Simulation summary

Formula; Symmetry; measured; Theory; Volume per atom [Å³/atom]
Pb₂TmSbO₆; R3̄; -; DFT (r2SCAN); 14.1
Zn8Ga; R-3m; -; DFT (r2SCAN); 14.7
CuAsCl; P-3m1; -; DFT (r2SCAN); 21.4
Ba₃CaTi₄O₁₂; Pmm2; -; DFT (r2SCAN); 12.7
LaLuBi2O6; R3; -; r2SCAN+D4; 16.0
Li₂TaNbO₆; R3; -; r2SCAN+rVV10; 10.4
KNbN₂; I4̄2d; -; B3LYP; 18.9
SrRu2Ge2; I4/mmm; -; DFT (r2SCAN); 19.3
PdTe₃Se₂; P3̄m1; -; DFT (LDA); 24.1
P3NSe3; R3; -; r2SCAN+rVV10; 22.5
BaY2S2F4; I4mm; -; optB86b-vdW; 17.6
chalcopyrite AgGaSe₂; -; volume = 24.42 Å³/atom (diffraction); hybrid DFT (HSE06); 25.1